SnSi2CGe2 (P3m1) by PBE -> formation energy from the elements 0.43 eV atom⁻¹
Pb2HgI6 (P3m1) by PBEsol+D3 -> formation energy from the elements -1.09 eV atom⁻¹
TiMoAl4 (Amm2) by PW91 -> formation energy from the elements -0.31 eV atom⁻¹
Ga6P5As (R3) by SevenNet-0 (machine-learned potential) -> formation energy from the elements -0.41 eV atom⁻¹
Sr2ZrHfO6 (P4/mmm) by SevenNet-0 (machine-learned potential) -> formation energy from the elements -3.31 eV atom⁻¹
NaLaZr2O6 (Fm-3m) by SCAN (remark: doubtful: it includes the strain energy of another functional's geometry) -> formation energy from the elements -3.42 eV atom⁻¹
Ti2NiAl3 (Pmm2) by MACE-MPA-0 (machine-learned potential) -> formation energy from the elements -0.42 eV atom⁻¹
CdMnTe2 (P-3m1) by WC (remark: doubtful: it includes the strain energy of another functional's geometry) -> formation energy from the elements -0.07 eV atom⁻¹
Y3GaAl2N6 (P3m1) by optB88-vdW (remark: doubtful: it includes the strain energy of another functional's geometry) -> formation energy from the elements -1.33 eV atom⁻¹
GeC2O6 (C222) by SevenNet-0 (machine-learned potential) -> formation energy from the elements -1.03 eV atom⁻¹
VTaC2 (P-6m2) by PBE -> formation energy from the elements -0.41 eV atom⁻¹
indium monotelluride (I4/mcm) by PBEsol -> formation energy from the elements -0.25 eV atom⁻¹; vs experiment: formation enthalpy = -71.2 kJ/mol (298.15 K, direct synthesis in a calorimetric bomb)
Sr2MgOsO6 (Fm-3m) by MACE-MPA-0 (machine-learned potential) -> formation energy from the elements -2.38 eV atom⁻¹
BiSb3S6, free-standing 2D crystal by PBE -> formation energy from the elements -0.26 eV atom⁻¹
Bi3SbTe6, free-standing 2D crystal by PBE -> formation energy from the elements -0.20 eV atom⁻¹
Fe2CoNi (P4/mmm) by PBEsol -> formation energy from the elements 0.04 eV atom⁻¹
In2CTe (R-3m) by PET-OMAD-S (machine-learned potential) -> formation energy from the elements 0.61 eV atom⁻¹
CrIn2O4 (Fd-3m) by PBEsol (remark: not the ground state) -> formation energy from the elements -1.43 eV atom⁻¹
tetragonal hafnia by PBE -> formation energy from the elements -3.41 eV atom⁻¹; vs experiment: HfO2 (phase not stated): formation enthalpy = -271.5 kcal/mol (298 K)
In2AlP2As (P3m1) by PET-MAD-S 1.6 (machine-learned potential) -> formation energy from the elements -0.45 eV atom⁻¹
Ta7Mn3B8 (P6/mmm) by PBE -> formation energy from the elements -0.71 eV atom⁻¹
Bi2RuAlO6 (P4/mmm) by SCAN (remark: doubtful: it includes the strain energy of another functional's geometry) -> formation energy from the elements -1.49 eV atom⁻¹
In2AlN3 (C2/m) by r2SCAN -> formation energy from the elements -0.24 eV atom⁻¹
BAlAsSb (R3m) by PBE+D3 -> formation energy from the elements 0.03 eV atom⁻¹
Mg3SeTe2 (C2/m) by LDA -> formation energy from the elements -0.91 eV atom⁻¹
Pb3SnTi2O9 (P-3m1) by PBE -> formation energy from the elements -1.99 eV atom⁻¹
high-temperature clinoenstatite (magnesium metasilicate) (C2/c) by PBE -> formation energy from the elements -2.78 eV atom⁻¹; vs experiment: MgSiO3 (I): formation enthalpy = -1548.9 kJ/mol, or -3.2107 eV/atom (298.15 K, HF solution calorimetry)
HfMoO5 (Pmn2_1) by LDA (remark: doubtful: it includes the strain energy of another functional's geometry) -> formation energy from the elements -2.82 eV atom⁻¹
ordered In0.4Ga0.4Al0.2P (R3m) by SCAN -> formation energy from the elements -0.43 eV atom⁻¹
EuSiSb2 (P3m1) by SevenNet-l3i5 (machine-learned potential) (remark: doubtful: it relaxed to a cell whose proportions differ from the given one's by over 8%) -> formation energy from the elements -0.10 eV atom⁻¹
TaMoSe4 (P-6m2) by LDA (remark: doubtful: it includes the strain energy of another functional's geometry) -> formation energy from the elements -0.76 eV atom⁻¹
CaNi4O7 (C2/c) by PBE+U -> formation energy from the elements -1.20 eV atom⁻¹